r2SCAN+rVV10 predicts that scandium tungsten arsenide (ScWAs3) in No. 11 has a formation energy of -0.6 eV per atom. r2SCAN meta-GGA gives CsCl-type caesium auride a shear modulus of 8 GPa and a Young's modulus of 20 GPa. r2SCAN meta-GGA predicts that Tm5ZrMnCo9Si2 in No. 186 has a volume of 15 Å³ per atom. r2SCAN meta-GGA gives the beta-lithium gallium oxide (120) surface a surface energy of 1.4 J/m². r2SCAN meta-GGA predicts that iron scandium aluminum nitride (FeScAl2N4) in No. 7 has a volume of 12 Å³ per atom. r2SCAN meta-GGA gives the SmGdCrNiSi4 (010) surface in No. 59 a surface energy of 1.5 J/m². r2SCAN meta-GGA gives silver zinc oxide (Ag3ZnO2) in No. 115 a net magnetic moment of 0.0 μB per atom. the RPA on a second structure type (on r2SCAN's orbitals) gives PbBr2 in Fm-3m (type: rutile) a relative energy of the rutile form by the RPA of 25 meV per atom and an absolute RPA energy difference from the rutile form of 25 meV per atom. r2SCAN meta-GGA gives SrGa2Si4 in Cmc21 (no spin) a density of 3.89 g/cm³, a cohesive energy of 3.97 eV/atom and a states at Fermi level of 0.03 per eV per atom. r2SCAN meta-GGA gives trichromium dicarbide (Cr3C2) in No. 62 a density of 6.71 g/cm³, an energy above competing phases of -4 meV/atom, a cohesive energy of 5.14 eV/atom and a states at Fermi level of 0.47 per eV per atom. Experimentally, it has a density of 6.7 g/cm³ (orthorhombic, X-ray density) and a cohesive energy of 5.67 eV per atom (orthorhombic, atomization energy from thermochemical data at 298 K). r2SCAN meta-GGA predicts that nickel boride (NiB3) in No. 69 has a density of 4.94 g/cm³, an energy above competing phases of 226 meV/atom, a cohesive energy of 5.70 eV/atom and a states at Fermi level of 0.27 per eV per atom. r2SCAN meta-GGA gives NiPd2Se in Cmcm a formation energy of -0.1 eV per atom. r2SCAN meta-GGA gives the W2Mo2CH2 (010) surface in No. 55 a work function of 4.0 eV. r2SCAN meta-GGA gives lithium palladium telluride (Li23PdTe12) in No. 115 a shear modulus of 19 GPa and a Young's modulus of 46 GPa. r2SCAN meta-GGA gives the (111) surface of FeNiIr2 intermetallic in No. 119 a surface energy of 2.5 J/m². DFT (PBEsol) gives the (100) surface of SmS in Fm-3m a work function of 2.5 eV. r2SCAN+U predicts that chromous orthosilicate (Cr2SiO4) in No. 121 has a volume of 12 Å³ per atom. When Cr2SiO4 (Fddd) is measured, the volume is 10.89 Å³/atom (diffraction). PBEsol+DMFT at 600 K with J = 0.55 eV and a fixed double counting, paramagnetic gives titanium chromium gallium carbide (Ti2Cr2GaC3) in No. 194 (j: 0.55, double counting: fixed, bands: pbesol, kelvin: 600) a paramagnet's gap by DMFT of 0.0 eV, a mass enhancement by DMFT of 1.54, an electronic heat capacity coefficient γ by DMFT, per formula unit of 19.0 mJ/(mol K²), a paramagnet's largest lasting local moment along one axis by DMFT of 0.63 μB and a largest instantaneous local moment along one axis by DMFT of 1.97 μB. r2SCAN meta-GGA predicts that MnAl2VSe5 in Pm has a shear modulus of 16 GPa and a Young's modulus of 41 GPa. r2SCAN+rVV10 predicts that MoGe3P5 in No. 195 has a net magnetic moment of 0.0 μB per atom. r2SCAN meta-GGA predicts that calcium titanium carbide (CaTiC) in No. 129 has a volume of 21 Å³ per atom. DFT (PBEsol) gives Na3Mg3Hf6Ta2N14 in No. 146 a bulk modulus of 199 GPa. r2SCAN+U gives copper nickel tungsten oxide (Cu2NiWO5) in No. 2 a density of 7.06 g/cm³ and an energy above competing phases of 57 meV/atom. r2SCAN+U gives cubic Mn-I boracite (Mn3B7O13I) a formation energy of -2.5 eV per atom. HSE06 hybrid DFT gives orthorhombic silver difluoride a calculated least direct gap of 2.67 eV. Experimentally, it has a band gap of 2.2 eV (alpha-AgF2, ceramic, spectroscopic ellipsometry). DFT (PBEsol) predicts that Ca3LaNi2Co2N4 in No. 35 has a formation energy of -0.8 eV per atom. r2SCAN meta-GGA predicts that lanthanum oxide (La4O5) in No. 164 has a density of 6.36 g/cm³, an energy above competing phases of 8 meV/atom, a cohesive energy of 6.73 eV/atom and a states at Fermi level of 0.06 per eV per atom. r2SCAN meta-GGA gives CrRhPt2 intermetallic in No. 123 a formation energy of -0.3 eV per atom. r2SCAN+rVV10 gives CsAsTe in No. 82 a shear modulus of 2 GPa and a Young's modulus of 7 GPa. r2SCAN+DMFT at 600 K with a fixed double counting predicts that Co6RhPd intermetallic in No. 225 (double counting: fixed, bands: r2scan, kelvin: 600) has a magnetic ions' share of the states at the poorer edge of the gap by DMFT, taken as 0 if there is no gap or a wide band sets it of 0.00 %. r2SCAN+U predicts that hafnium titanium oxide (HfTi3O5) in No. 8 has a volume of 12 Å³ per atom. r2SCAN+rVV10 gives iron scandium selenide (FeScSe3) in No. 2 a volume of 24 Å³ per atom.